Simulation summary

HSE06@PBE run on ordered In₀.₅Al₀.₅P (R3m, no. 160), using the GaAlP₂ cell parameters finished: calculated band-gap energy = 1.79 eV [measured: In0.5Al0.5P (zincblende random alloy, F-43m): smallest direct gap 2.6 eV (film, low-temperature optical absorption)]
LDA (VWN) run on wurtzite lithium fluoride, +2% biaxial strain parallel to (0001), zero out-of-plane strain finished: calculated band-gap energy = 7.20 eV [measured: unstrained LiF (Fm-3m): band gap 13.7 eV (single crystal, direct)]
r2SCAN+rVV10 run on BN (boron nitride) (F4̄3m, no. 216) finished: calculated band-gap energy = 4.94 eV [measured: band gap 6.36 eV (zinc blende, 8 K, luminescence excitation spectroscopy)]
HSE06@PBE run on wurtzite cadmium selenide (P6₃mc, no. 186), +0.5% [0001] uniaxial strain finished: calculated band-gap energy = 1.29 eV [measured: unstrained CdSe (P63mc): band gap 1.74 eV (300 K)]
HSEsol run on La₂ScLuO₆ (P3m1, no. 156) finished: calculated band-gap energy = 5.12 eV
WC run on Sc5Ga2N7 (R-3m), on the lattice of Sc5In2N7 finished: calculated band-gap energy = 0.63 eV
PBE0+D3(BJ)-ATM run on HfSe₂O₆ (P2₁/c, no. 14) finished: calculated band-gap energy = 6.48 eV
PBEsol run on TiNiSi₂ (P4/mmm, no. 123), +2.4% [001] uniaxial strain finished: calculated band-gap energy = 0.00 eV